DFT results

Q: What does DFT (r2SCAN) give for the cadmium hafnium zirconium oxide Cd2HfZrO6 (space group Fm-3m)?
A: The calculated density is 7.189 g/cm^3, the average nearest-neighbor distance is 2.208 Å, the lattice parameter a is 8.171 Å and the mean distance between the cadmium site and the 12 closest atoms is 2.889 Å.

Q: What does HSE06@PBE give for a 2D slab of tin zinc oxide Sn3ZnO4 (+3% equibiaxial in-plane strain) (remark: doubtful)?
A: The IP is 5.87 eV.

Task: estimate the DFT (r2SCAN) result for Mn2YGeC (space group Cmcm) (FM ordering) (remark: doubtful: it includes the strain energy of another functional's geometry).
Answer: formation energy per atom -0.43 eV per atom

Q: What does DFT-PBEsol give for Au7Ag intermetallic (space group Pmmm)?
A: The lattice parameter a is 2.893 Å, the unit-cell parameter b is 5.790 Å, the lattice constant c is 8.090 Å, the calculated density is 18.22 g/cm^3, the average nearest-neighbor distance is 2.873 Å and the shortest Ag–neighbor distance in the first coordination shell is 2.869 Å.

Q: What does PBEsol+D3(BJ) give for the magnesium zinc oxide MgZnO2 (space group R3m)?
A: The average volume per atom is 11.6 Å³ per atom.

Q: What does rev-vdW-DF2 give for Ge2SSe (space group Pmn2_1) (remark: without LO-TO splitting)?
A: The top zone-centre optical mode is 291 1/cm.

Task: estimate the PBE0@PBE result for MgZn2O3 (space group Cmc21) (Cmc21 order with 33% unlike pairs).
Answer: calculated VBM–CBM gap 3.83 eV
Experimentally, MgZn2O3 (alloy, P63mc) has a band gap of 3.99 eV (film, optical transmission).

Q: What does PBE+D3(BJ) give for a 2D slab of gallium telluride GaTe?
A: The electron effective mass is 0.28 m_e.

Task: estimate the DFT (LDA) result for Ge2BiSb3Te8 (space group Pm) (ε_biax = -0.75% in the (001) plane) (remark: doubtful: the k-points may have missed a band edge, or a crossing of bands).
Answer: calculated VBM–CBM gap 0.22 eV

Task: estimate the SevenNet-0 (machine-learned potential) result for InGa2AlO6 (space group R3).
Answer: isotropic shear modulus μ (Hill approximation) 72.75 GPa, Hill Young's modulus EH 192.6 GPa, elastic stiffness c11 318.1 GPa, elastic stiffness c12 155.1 GPa, elastic stiffness c13 108.2 GPa and elastic stiffness c33 274.9 GPa

Task: estimate the DFT-PBE result for the barium titanium ruthenium oxide Ba2TiRuO6 (space group Amm2).
Answer: mean density of states in a window of roughly ±0.2 eV centred on EF 0.381 states/eV per atom and spin polarisation near the Fermi level 17.19 %

Q: What does DFT (r2SCAN) give for BiSbTe3 (space group Immm)?
A: The mean density of states in a window of roughly ±0.2 eV centred on EF is 0.628 states/eV per atom.

Task: estimate the PET-OMAD-S (machine-learned potential) result for InGa5SbAs5 (space group P3m1).
Answer: isotropic shear modulus μ (Hill approximation) 31.28 GPa, Hill Young's modulus EH 79.46 GPa, elastic stiffness c11 105.2 GPa, elastic stiffness c12 36.49 GPa, elastic stiffness c13 29.38 GPa and elastic stiffness c33 117.5 GPa

Q: What does DFT-PBEsol give for the scandium indium aluminum nitride Sc2In2AlN5 (space group R3m) (ε_biax = +2.4% in the (0001) plane)?
A: The E_strained − E_unstrained is 17.64 meV per atom and the direction-averaged in-plane stress σip (positive for tension) is 10.23 GPa.

Task: estimate the DFT-PBE result for the lead iron oxide PbFe2O4 (space group Ama2) (remark: not the ground state).
Answer: calculated VBM–CBM gap 0.15 eV

Task: estimate the DFT-PBE result for the barium titanium tin oxide Ba2TiSnO6 (space group Pmm2) (under an applied pressure of 6 GPa).
Answer: maximum first-shell Sn–neighbour separation r_max 2.093 Å and (V − V0)/V0 -4.220 %